Computed values

* NbO₂ (niobium dioxide), 2D sheet: PBEsol work function Φ 7.09 eV
* NiSi2 [Fm-3m], +1.5% shear strain between [001] and [110]: GFN1-xTB (tight binding) (remark: without LO-TO splitting) top zone-centre optical mode 193 cm^-1
* cubic SnTiCa₂O₆ [Fm3̄m]: PBEsol (remark: doubtful) directionally averaged hole effective mass (harmonic mean) 1.085 mₑ
* L12 NiFe₃, biaxial ε_∥ = -1.2%, (111) plane: PBE average DOS within approximately ±0.2 eV of the Fermi level 1.400 states/eV per atom, spin polarization near the Fermi level 22.81 %, maximum atom-resolved spin moment 1.762 μB
* Bi2Pb2O7 [Fd-3m]: SCAN theoretical band gap 0.00 eV
* trigonal Cd₄SSe₂Te [P3m1], biaxial ε_∥ = -0.5%, (0001) plane: r2SCAN theoretical minimum vertical band gap 0.461 eV
* trigonal PbCdS₂ [P3m1], fixed CdHgS₂ cell: r2SCAN+rVV10 (remark: without LO-TO splitting) top zone-centre optical mode 339 cm^-1
* CsCl-type CaPd [Pm-3m]: SCAN (remark: doubtful) average band velocity magnitude at E_F 5.035 10⁵ m/s
* tetragonal PdPtFe₆ [P4/mmm]: r2SCAN magnetization M 2.27 μB/atom
* orthorhombic Ti₂ZrHfN₄ [Pmmm], biaxial ε_∥ = +0.8%, (010) plane: PBE average DOS within approximately ±0.2 eV of the Fermi level 0.426 states/eV per atom, strain energy per atom 2.363 meV/atom, half-trace of the in-plane stress tensor (compression negative) 4.456 GPa
* rhombohedral InKBrI [R3m], under 1.5 GPa pressure: GLLB-SC effective mass of electrons 0.47 mₑ
* CaAgO2 [Cmme], +2.4% uniaxial strain along [001]: MACE-MPA-0 (machine-learned potential) volume per atom 14.0 Å³/atom
* trigonal CuScO₂ (copper scandium oxide) [P3m1], under 4 GPa pressure: r2SCAN average DOS within approximately ±0.2 eV of the Fermi level 0.203 states/eV per atom, average band velocity magnitude at E_F 2.054 10⁵ m/s
* BiI₃ (bismuth triiodide), 2D sheet: LDA electron affinity 4.09 eV
* orthorhombic HfWO₄ [Cmmm], under 8 GPa pressure: LDA+U theoretical band gap 0.00 eV
* monoclinic Mo₃WS₅Se₃ [Cm], biaxial ε_∥ = +2.4%, (100) plane: PBE+D3(BJ) theoretical minimum vertical band gap 1.244 eV
* rhombohedral FeCu₃Si₄ [R3], under 7.5 GPa pressure: PBE unit-cell edge length a 6.637 Å, unit-cell parameter c 7.485 Å, crystallographic density D_x 6.260 g/cc, average nearest-neighbor distance 2.388 Å, minimum first-shell coordination distance d_min of Fe 2.353 Å, distance from Fe to its farthest first-shell neighbor 2.806 Å
* orthorhombic In₂Ag₉Au [Cmmm], biaxial ε_∥ = +2.4%, (001) plane: PBE volume per atom 18.7 Å³/atom
* orthorhombic PdNi₃ [Pmm2]: r2SCAN (remark: doubtful: it includes the strain energy of another functional's geometry) formation energy from the elements 0.12 eV per atom
* orthorhombic BiSn₂ScO₆ [Imm2], biaxial ε_∥ = -1.5%, (001) plane: PET-OMat-S+D3(BJ) (machine-learned potential) strain energy per atom 4.440 meV/atom, half-trace of the in-plane stress tensor (compression negative) -3.151 GPa
* orthorhombic Ag₃Mg [Cmmm]: PET-OMAD-S (machine-learned potential) (remark: without LO-TO splitting) top zone-centre optical mode 236 cm^-1
* triclinic ordered InSe₀.₅S₀.₅ [P1̄]: r2SCAN+D3(BJ) theoretical band gap 1.06 eV
* monoclinic MoTa₂C₃ [C2/m], uniaxial [001] strain of +1.5%, laterally clamped: r2SCAN average nearest-neighbor distance 2.198 Å, minimum first-shell coordination distance d_min of Ta 2.182 Å, distance from Ta to its farthest first-shell neighbor 2.268 Å
* triclinic GaAl₂InP₃Sb [P1], fixed InAl₂GaAs₃Sb cell: vdW-DF-cx theoretical band gap 0.40 eV
* orthorhombic PbCdMg₂ [Pmm2], biaxial ε_∥ = -3%, (100) plane: RPBE volume per atom 25.4 Å³/atom
* PbSnSTe [Pmmn]: r2SCAN (remark: doubtful: the gap is so narrow that the bands may be crossed or inverted) theoretical minimum vertical band gap 0.073 eV
* tetragonal Ta₂O₅ (tantalum pentoxide) [I4/mmm]: optB88-vdW (remark: doubtful: it includes the strain energy of another functional's geometry) energy per atom referenced to the Pmmn structure 183.8 meV/atom
* cubic lanthanum aluminate: WC volume per atom 10.8 Å³/atom; vs observed: volume = 11.08 Å³/atom (diffraction)
* trigonal SnMg₂O₃ [P3̄m1]: PBEsol theoretical minimum vertical band gap 0.878 eV
* monoclinic Nb₂ZrHfN₄ [P2/m], biaxial ε_∥ = +0.8%, (001) plane: PBE average DOS within approximately ±0.2 eV of the Fermi level 0.347 states/eV per atom
* monoclinic SnHfS₃Se [Cm], biaxial ε_∥ = -2%, (001) plane: rev-vdW-DF2 theoretical band gap 0.00 eV
* triclinic ordered Se₁.₅S₅.₅As [P1̄], uniaxial [001] strain of +1.6%, laterally clamped: PBE+D3(BJ) strain energy per atom 0.542 meV/atom, tension-positive uniaxial stress 0.528 GPa